Computed values

According to r²SCAN+rVV10, IrO2F2 in P21/c has a maximum atomic magnetic moment μ_max of 0.71 μB, a saturation magnetisation μ_0M_s of 0.00 T, a magnitude of the spin polarisation P at the Fermi energy of 0.0 % and a FM stabilisation energy against the most favourable competing order of -34.7 meV per magnetic atom.

At the r2SCAN level, Ni3US4 in Pm-3n shows a maximum atomic magnetic moment μ_max of 2.00 μB, a saturation magnetisation μ_0M_s of 0.20 T, a magnitude of the spin polarisation P at the Fermi energy of 4 % and a FM stabilisation energy against the most favourable competing order of 25 meV per magnetic atom.

At the r²SCAN+rVV10 level, RbGaMoI7 in Cmc21 shows a maximum atomic magnetic moment μ_max of 2.14 μB, a saturation magnetisation μ_0M_s of 0.00 T and a FM stabilisation energy against the most favourable competing order of -211 meV per magnetic atom.

According to r2SCAN, GdPd2Bi in I4/mmm has a maximum atomic magnetic moment μ_max of 7.07 μB, a saturation magnetisation μ_0M_s of 0.00 T, a magnitude of the spin polarisation P at the Fermi energy of 0.0 % and a FM stabilisation energy against the most favourable competing order of -4.2 meV per magnetic atom.

According to r2SCAN, Mn5GeSb2 in P21/m (remark: the magnetic order is undecided) has a maximum atomic magnetic moment μ_max of 4.08 μB, a saturation magnetisation μ_0M_s of 0.00 T and a magnitude of the spin polarisation P at the Fermi energy of 0.0 %.

At the r²SCAN+U level, AgMnCl3 in R-3 shows a maximum atomic magnetic moment μ_max of 4.50 μB, a saturation magnetisation μ_0M_s of 0.00 T and a FM stabilisation energy against the most favourable competing order of -1 meV per magnetic atom.

At the r2SCAN level, Rb2Co3As2O9 in C2 shows a maximum atomic magnetic moment μ_max of 2.40 μB, a saturation magnetisation μ_0M_s of 0.00 T and a FM stabilisation energy against the most favourable competing order of -24.2 meV per magnetic atom.

At the r2SCAN level, orthorhombic perovskite EuVO3 shows a maximum atomic magnetic moment μ_max of 6.43 μB, a saturation magnetisation μ_0M_s of 0.00 T, a magnitude of the spin polarisation P at the Fermi energy of 0.0 % and a FM stabilisation energy against the most favourable competing order of -6 meV per magnetic atom.

At the r²SCAN+U level, Ba5Co2Nb2O14 in P-3m1 shows a maximum atomic magnetic moment μ_max of 2.92 μB, a saturation magnetisation μ_0M_s of 0.00 T and a FM stabilisation energy against the most favourable competing order of -15 meV per magnetic atom.

At the r2SCAN level, La5Ni24Rh2Ir6 in P6/mmm shows a maximum atomic magnetic moment μ_max of 0.80 μB, a saturation magnetisation μ_0M_s of 0.38 T, a magnitude of the spin polarisation P at the Fermi energy of 51 % and a FM stabilisation energy against the most favourable competing order of 6 meV per magnetic atom.

According to r2SCAN, ytterbium tantalate (YbTaO4) in C2/c (remark: the magnetic order is undecided) has a maximum atomic magnetic moment μ_max of 0.94 μB, a saturation magnetisation μ_0M_s of 0.16 T and a FM stabilisation energy against the most favourable competing order of 0.0 meV per magnetic atom. In experiments on YbTaO4 (M' monoclinic, P2/c), the saturation moment per atom is 0.249 μB (powder, isothermal magnetization up to 14 T).

According to r2SCAN, CuMnSeI in I212121 has a maximum atomic magnetic moment μ_max of 4.21 μB, a saturation magnetisation μ_0M_s of 0.00 T and a FM stabilisation energy against the most favourable competing order of -72 meV per magnetic atom.